Calculated properties

Ta7Cr (I4/mmm), on the lattice of V7Cr by PBEsol -> density of states within about 0.2 eV of the Fermi energy 0.836 states/eV per atom, shear modulus (VRH average) 126.8 GPa, Young's modulus (Voigt–Reuss–Hill average) 353.5 GPa, C11 715.5 GPa, C12 476.4 GPa, C13 465.9 GPa
TiMnCoGa (F-43m, no. 216) by PBEsol+SOC -> magnetic moment 0.23 μB per atom
PbZn3Te4 (I-42m, no. 121) by HSE06 -> calculated electronic band gap 1.07 eV
HfZrMn4 (F-43m), spins up-up-down-down by HSE06 (remark: doubtful) -> largest atomic spin magnetic moment 3.238 Bohr magnetons
LiY2Cu2 (P4/mbm, no. 127), at 8 GPa by HSE06 -> calculated electronic band gap 0.00 eV
ScZr2Au3Al3 (Amm2, no. 38) by HSE06 -> V/N 18.5 Å³/atom
BiCrCl6 (C2, no. 5), keeping the BiCrBr6 lattice by rVV10 (remark: doubtful) -> hole effective mass m_h* harmonically averaged over directions 5.751 m₀
AlB2-type VB2, under biaxial strain of -0.8% in the (0001) plane by PBEsol -> V/N 7.6 Å³/atom; vs expt.: unstrained VB2 (P6/mmm): volume = 7.93 Å³/atom (295 K, diffraction)
hexagonal Ge2Sb2Te5 (P-3m1, no. 164) by r2SCAN+rVV10 -> lattice parameter along the a axis 4.216 Å, lattice constant c 17.71 Å, density 6.252 g/cm³, average nearest-neighbor distance 2.932 Å, shortest center-to-vertex distance in the Sb coordination polyhedron 2.996 Å, d_max from Sb to its first coordination shell 3.162 Å; vs expt.: a = 4.2, c = 17.2 Å (stable trigonal, electron diffraction), density = 6.35 g/cm³ (trigonal, single crystal, X-ray density)
Ga5B2P4Sb3 (R3m, no. 160) by MACE-MPA-0 (machine-learned potential) -> C44 30.73 GPa, ν (Hill average) 0.295, Vickers hardness predicted by an empirical model 5.261 GPa, longitudinal acoustic velocity (polycrystalline average) 5.002 km s⁻¹, v_t (polycrystal) 2.698 km s⁻¹, Debye temperature (elastic) 323.5 K
Co4AgIr (P4/mmm, no. 123) by optB88-vdW -> magnetic moment 1.05 μB per atom
Cu2AuIn (P4/mmm, no. 123) by rSCAN -> density of states within about 0.2 eV of the Fermi energy 0.269 states/eV per atom, average Fermi velocity 11.91 10⁵ m/s
Be8CoIrAl2 (P-4m2) by HSE06 -> calculated electronic band gap 0.67 eV
Zn3P2O8 (P-1, no. 2) by HSE06 -> electron effective mass m* 0.44 m₀
Li4HfS4 (I-42m, no. 121) by PBEsol (remark: without LO-TO splitting) -> maximum zone-center phonon frequency (no LO-TO splitting) 448 cm⁻¹
SbN9 (R-3, no. 148) by r2SCAN+D3(BJ) -> calculated electronic band gap 2.97 eV
KAsN2 (Fd-3m, no. 227) by r2SCAN+rVV10 (remark: doubtful) -> hole effective mass m_h* harmonically averaged over directions 1.019 m₀
Ag2AlGaTe4 (I-4) by HSE06@PBE -> calculated electronic band gap 1.50 eV
NbW3Mo (Fmm2, no. 42), at 6 GPa by PBEsol -> density of states within about 0.2 eV of the Fermi energy 0.443 states/eV per atom
Li12As2BiP (Imm2) by r2SCAN+D4 (remark: doubtful) -> hole effective mass m_h* harmonically averaged over directions 0.414 m₀
MoPd7 (I4/mmm, no. 139) by GFN1-xTB (tight binding) (remark: without LO-TO splitting) -> maximum zone-center phonon frequency (no LO-TO splitting) 182 cm⁻¹
Be2HgZn2Se5 (R3m, no. 160) by r²SCAN -> electron effective mass m* 0.16 m₀
PbTe (Pm-3m) by OFR2 -> density of states within about 0.2 eV of the Fermi energy 0.600 states/eV per atom, average Fermi velocity 5.951 10⁵ m/s
MgCd6ZnS8 (P-42m), at 2 GPa by LC-ωPBE -> calculated direct band gap 7.586 eV
Ca2VInAl2S8 (P-42m, no. 111) by PBEsol (remark: without LO-TO splitting) -> maximum zone-center phonon frequency (no LO-TO splitting) 471 cm⁻¹
Fe5In (Cmmm) by PBEsol -> V/N 12.5 Å³/atom
Nb2Ni (Fmmm), Fmmm order by optB86b-vdW -> calculated electronic band gap 0.00 eV
VPt3Zn2 (P4/mmm) by BLYP (remark: doubtful: it includes the strain energy of another functional's geometry) -> heat of formation -0.49 eV per atom
Ti2NiSi2 (P4/mbm, no. 127) by PBEsol -> density of states within about 0.2 eV of the Fermi energy 0.583 states/eV per atom, shear modulus (VRH average) 109.2 GPa, Young's modulus (Voigt–Reuss–Hill average) 270.4 GPa, C11 298.4 GPa, C12 104.4 GPa, C13 123.4 GPa
Sr6AlGaO2 (P4/mmm), P4/mmm order with 67% unlike pairs by r²SCAN -> calculated electronic band gap 0.00 eV
Ca3AlO4F (I4/mcm, no. 140) by SevenNet-l3i5 (machine-learned potential) -> shear modulus (VRH average) 58.17 GPa, Young's modulus (Voigt–Reuss–Hill average) 146.6 GPa, C11 161.2 GPa, C12 63.16 GPa, C13 63.33 GPa, C33 222.9 GPa
Sc3Pd2GaSn3 (P-6), on the lattice of Sc3Pd2Al3Ga by vdW-DF-C09 -> density of states within about 0.2 eV of the Fermi energy 0.435 states/eV per atom